| compound | space group | system | experimental value | functional | mean atomic volume [Å³ per atom] |
|---|---|---|---|---|---|
| Cu4ZnSn | F-43m | - | - | r²SCAN | 13.8 |
| YGe3 | Cmcm | - | - | r2SCAN+rVV10 | 20.4 |
| MgAl2S4 | I-43d | - | MgAl2S4 (Pnma): volume 19.10 Å³/atom (diffraction) | r²SCAN | 27.4 |
| BaLaGaTiO6 | F-43m | - | - | r2SCANh | 12.1 |
| BaBi2 | P2_1/c | no spin | - | r2SCAN+rVV10 | 40.3 |
| Ta5CN4 | P-6m2 | - | - | r²SCAN | 10.9 |
| Zn12(NH2)12ClF11 | Cm | - | - | r²SCAN | 12.5 |
| CuBeCoO3 | R3m | - | - | r2SCAN+U | 8.8 |